Simulation summary

crystal; symmetry; system; theory; remark; result; measured
VSi; P213, No. 198; -; r²SCAN; -; "Poisson's ratio (Hill average) 0.304; longitudinal speed of sound in a polycrystal 7.789 km/s; transverse speed of sound in a polycrystal 4.133 km/s; elastic Debye temperature 583.5 K"; -
GeBi4Te7; P-3m1, No. 164; +3% [1-100]/[0001] shear strain; GFN1-xTB (tight binding); -; "energy relative to the unstrained cell 3.488 meV/atom; shear stress 1.395 GPa"; -
Zr2N2O; I4/mmm; -; WC; -; bulk modulus 157 GPa; -
NaK3N4I2; Cm, No. 8; -; HSEsol; -; volume 27.0 Å³ per atom; -
Sn5C4Ge; I-4, No. 82; -; r²SCAN; -; "lowest optical phonon at the zone centre (negative if imaginary) 105.3 cm⁻¹; mean lattice thermal conductivity at 300 K 44.68 W/(m K); lattice thermal conductivity across the c axis at 300 K 45.58 W/(m K); lattice thermal conductivity along the c axis at 300 K 42.88 W/(m K); mean lattice thermal conductivity at 300 K with a single isotope of each element 52.72 W/(m K)"; -
Ta2VB2; P4/mbm, No. 127; -; SCAN; -; density of states within about 0.2 eV of the Fermi level 0.296 states/eV per atom; -
Al2InNAs2; Imm2, No. 44; -; SOGGA; -; density of states within about 0.2 eV of the Fermi level 0.016 states/eV per atom; -
Ni5Ta; P-62m, No. 189; uniaxial [0001] strain of -4.5%; GGA-PBEsol; -; lowest optical phonon at the zone centre (negative if imaginary) 155.9 cm⁻¹; -
In3Gd2La; P4/mmm, No. 123; -; GGA-PBEsol; -; magnetic moment 2.46 μB per atom; -
ZnMg3O4; P-6m2, No. 187; +0.75% (0001) biaxial strain; PBEsol on HSE06 bands + spin-orbit coupling; -; "electron mobility at 300 K (mean over directions) 235.9 cm²/(V s); electron mobility at 300 K (in the strained plane, on average) 247.3 cm²/(V s); electron mobility at 300 K (normal to the strained plane) 213.0 cm²/(V s)"; -
β-TeO3; -; -; r²SCAN; -; volume 11.5 Å³ per atom; volume 11.35 Å³/atom (diffraction)
AuCa2O2Br; R-3m, No. 166; -; PET-MAD-S 1.6 (machine-learned potential); -; "elastic constant C44 16.92 GPa; Poisson's ratio (Hill average) 0.328; longitudinal speed of sound in a polycrystal 4.179 km/s; transverse speed of sound in a polycrystal 2.114 km/s; elastic Debye temperature 260.2 K"; -
Hg3Se2Te; C222; -; Stillinger-Weber (force field); -; bulk modulus 48 GPa; -
Al4InAsPSb3; Cm, No. 8; -; HSE; -; volume 26.9 Å³ per atom; -
Cd3Hg2Se2Te3; R3m; -; MACE-MPA-0+D3(BJ) (machine-learned potential); without LO-TO splitting; highest zone-center phonon 173 cm⁻¹; -
ZnSrBaP2; Cmc21, No. 36; -; HSE; -; calculated smallest direct gap 1.478 eV; -